r2SCAN+rVV10 gives a CdSb-type ZnSb(111) slab a surface energy of 0.6 J m-2. r2SCAN gives antifluorite Rb2Te a theoretical density of 3.17 g/cm^3, an energy relative to competing phases of -168 meV per atom and an energy of cohesion of 2.46 eV per atom. As measured, Rb2Te (phase not stated) has a density of 3.62 g/cm³ (pycnometric). r2SCAN gives the (001) surface of Co5Ga6 (Immm) (remark: on (001), O next to Ga, H to Co) an activation barrier Ea for H2O(ads) dissociation calculated with the r2SCAN functional of 1.04 eV, a dissociative adsorption barrier of gas-phase H2O (r2SCAN) of 0.70 eV and a r2SCAN TS energy for H2O dissociation relative to the gas-phase molecule and clean surface of 0.704 eV. r2SCAN gives a SnRhS(010) slab (Pbca, no. 61) an electron work function of 4.6 eV. r2SCAN+rVV10 gives TaCu3Te2Se2 (Cmm2, no. 35) a B0 of 40 GPa. r2SCAN gives SnInCuS4 (P4_122, no. 91) (elements: metals) a lowest antisite pair formation energy of 0.13 eV. HSE06+D3 gives DySeF (P4/nmm) (remark: 4f levels left out) a calculated band gap of 1.6 eV. r2SCAN predicts that Ag2BaKPo4 (I4mm, no. 107) has a ΔHf of -0.7 eV per atom. r2SCAN predicts that NbW3Mo2 (Imma) has a theoretical density of 14.37 g/cm^3, an energy relative to competing phases of 9 meV per atom, an energy of cohesion of 7.00 eV per atom and a DOS(EF) of 0.40 per eV per atom. r2SCAN predicts that Li4Pd3Ga (Immm) has a magnetization M of 0.0 μB/atom. r2SCAN+D4 gives HoB (R-3m) a volume per atom of 16 Å3/atom. r2SCAN predicts that a neutral Ta vacancy in KTaO3 (Pm-3m) (Ta-rich) has a formation energy E_f of 16.4 eV. r2SCAN gives Rh3B (Pnma) a magnetization M of 0.1 μB/atom. HSE06 gives LuPO4 (I41/a) a volume per atom of 10 Å3/atom. As measured, LuPO4 (I41/amd) has a volume of 11.40 Å³/atom (diffraction). HSE06 with spin-orbit coupling where it matters, over all directions predicts that Y3SbO7 (Cmcm) has an electron effective mass of 0.57 m_e. HSE06 predicts that huntite-type TbGa3B4O12 (remark: without spin-orbit coupling) has a minimum direct CB1–CB2 splitting near the CBM (HSE06, up to 5 eV) of 0.78 eV. r2SCAN predicts that an IrTiZr(103) slab (Imma, no. 74) has an electron work function of 3.8 eV. r2SCAN gives TiFe2Co5 (Pbam) a B0 of 182 GPa. PBEsol gives TiOF (P21/c) a B0 of 152 GPa. r2SCAN predicts that an In2Pd2La(001) slab (P2_1/m, no. 11) has a surface energy of 1.0 J m-2. r2SCAN predicts that Pb3Si2O7 (R-3c) has a modulus of rigidity (G) of 14 GPa and a Young's modulus of elasticity of 37 GPa. r2SCAN predicts that Y3Pt (Pnma) has a theoretical density of 6.84 g/cm^3, an energy relative to competing phases of -7 meV per atom, an energy of cohesion of 5.27 eV per atom and a DOS(EF) of 0.97 per eV per atom. HSE06 predicts that AlGa3O6 (P-1, no. 2) has a calculated band gap of 4.7 eV. Experiment gives Al0.5Ga1.5O3 (alloy, monoclinic beta, C2/m) a band gap of 5.15 eV (film, XPS energy loss onset). r2SCAN gives AlBaBO4 (C2, no. 5) a theoretical density of 3.72 g/cm^3, an energy relative to competing phases of 75 meV per atom and an energy of cohesion of 6.35 eV per atom.